Simulation summary

Within HISS, rubidium tin trichloride in #11 is found to have a calculated band gap of 4.08 eV.
Within HSE06, the (001) surface of NiAu6Cu5 in #71 (6.0 Å slab) is found to have a calculated band gap of 0.00 eV.
The (100) surface of Cs4RuO4 in #87 (17.0 Å slab) was studied in HISS (remark: not the ground state), where its calculated band gap equals 2.15 eV.
Within HSE06, La6C2N in #12 is found to have a calculated band gap of 0.00 eV.
In3GaSc2P6 in #21 was studied in r2SCAN, where its calculated band gap equals 1.67 eV.
The (11-20) surface of CoCu5Sn6 in #148 (7.0 Å slab) was studied in HSE06, where its calculated band gap equals 0.00 eV.
Ni2Pd2CuAg in #2 was studied in r2SCAN, where its calculated band gap equals 0.00 eV.
A (101)-cut slab of Zr4GaSi (around 8 Å in thickness, indices relative to the ordered structure's axes) was studied in HSE06, where its calculated band gap equals 0.00 eV.
Within r²SCAN+D3(BJ), the (11-20) surface of Hf2ZnC in #166 (6.5 Å slab) is found to have a calculated band gap of 0.00 eV.
Within HSE06, Ba2AuCuAs2 in #187 is found to have a calculated band gap of 0.00 eV.
FeNiSe4 in #12 was studied in rVV10, where its calculated band gap equals 0.00 eV.
Within HSE06, a (100)-cut slab of ZrPd2Zn2 (around 11 Å in thickness, indices relative to the ordered structure's axes) is found to have a calculated band gap of 0.00 eV.
In the lab, bulk Al2Se3 (α) shows a band gap of 3.1 eV. Within BLYP, the (110) surface of aluminum selenide in #44 (14.5 Å slab) is found to have a calculated band gap of 2.42 eV.
Within HSE06, YHf2Rh3 in #123 is found to have a calculated band gap of 0.00 eV.
Within HSE06, the (100) surface of LaRh4Ge2 in #136 (11.6 Å slab) is found to have a calculated band gap of 0.00 eV.
An isolated sheet of Sn3CuO4 in #38 (1 monolayer) was studied in HSE06, where its calculated band gap equals 0.00 eV.
In the lab, TiIr (phase not stated) shows a band gap of 0 eV (a metal, no gap). Within r²SCAN-L, TiIr in #63 is found to have a calculated band gap of 0.00 eV.
Cs2MgBrCl3 in #71 was studied in HSE06, where its calculated band gap equals 5.62 eV.
The (010) surface of Hg2Zn3Te5 in #8 (4.4 Å slab) was studied in HSEsol (remark: doubtful: the step to a band edge, which was taken from another method's bands, may not hold here), where its calculated band gap equals 2.50 eV.
Within HSE06, a (100)-cut slab of CaMgPt2Al (thickness ≈ 10 Å, Zn substituted for the outermost Al) is found to have a calculated band gap of 0.00 eV.
Ti2FePt in #123 was studied in r2SCAN, where its calculated band gap equals 0.00 eV.
Within HSE06, the (10-10) surface of MgAu4Zn2Al in R-3m (6.5 Å film) is found to have a calculated band gap of 0.00 eV.
Ag2In3Bi in #42 was studied in PBEsol, where its calculated band gap equals 0.00 eV.
In the lab, CsF (Fm-3m) shows a band gap of 9.9 eV (rocksalt). Within PBEsol, rock-salt CsF in Fm-3m is found to have a calculated band gap of 5.40 eV.
Within TASK, the (010) surface of Mo3Ag in #65 (8.7 Å slab) is found to have a calculated band gap of 0.00 eV.
Measurements on Bi2Te3 (rhombohedral tetradymite, R-3m) find a band gap of 0.15 eV (spectroscopy). Within r²SCAN+D3(BJ), bismuth telluride in #62 is found to have a calculated band gap of 0.73 eV.
Within r2SCAN, In3Ga3Al2P2As6 in C2 is found to have a calculated band gap of 1.10 eV.
The (10-10) surface of Hf2Ni4ZnGa in P-3m1 (10.5 Å film) was studied in HSE06, where its calculated band gap equals 0.00 eV.
A (010)-cut slab of Y3FeAg (around 8 Å in thickness, indices relative to the ordered structure's axes) was studied in HSE06, where its calculated band gap equals 0.00 eV.
Within HSE06, the (100) surface of Ti5MoCu2 in #139 (4.4 Å slab) is found to have a calculated band gap of 0.00 eV.
Within OFR2, K2Li2HfSe4 in C2/m is found to have a calculated band gap of 1.22 eV.
Within HSE06, MnGeTe3 in #148 is found to have a calculated band gap of 0.00 eV.